Ga3AlAsBi3 (space group Pmm2) by r2SCAN (remark: metallic, and in good metals electrons carry most of the heat; the lattice part leaves out scattering by electrons, so may be too high) => frequency of the lowest Γ-point optical mode (negative values denote imaginary frequencies) 36.32 cm-1, average lattice thermal conductivity at 300 K 11.58 W/mK, directionally averaged lattice thermal conductivity at 300 K without isotope scattering 11.63 W/mK
YAgSeS (space group P3m1) by HSEsol => volume 24.0 A^3/atom
AgCuCdSiTe4 (space group I-4), (110) biaxial strain, ε = +2% by SevenNet-l3i5 (machine-learned potential) => volume 31.1 A^3/atom
TaNbAsP3 (space group P1) by r2SCAN => volume 16.6 A^3/atom
In5NP3As (space group Imm2) by B3PW91 => computed Eg 0.81 eV
antimony selenide (Sb2Se3) (space group P-3m1) by HSE06+D3(BJ) => volume 25.9 A^3/atom; vs expt.: Sb2Se3 (Pnma): volume 26.92 Å³/atom (diffraction)
ScHfZnIn (space group P4mm) by PBEsol => formation energy from the elements -0.31 eV per atom
Ba2InO3Br (space group P4/nmm), +1% biaxial strain in the (001) plane by r2SCAN+D3(BJ) => volume 20.1 A^3/atom
Ca2SbI (space group R-3m), lattice parameters set to Pb2SbI values by HSE06 => computed Eg 1.89 eV
sodium metaborate (NaBO2) (space group I-42d) by PBEsol => computed minimum direct band gap 6.426 eV
Sr6AsN (space group C2/m), -3% [100] uniaxial strain by HSE06 => volume 40.0 A^3/atom
ScTlSnBr6 (space group P312), -1.5% [1-100] uniaxial strain by r2SCAN => computed minimum direct band gap 2.811 eV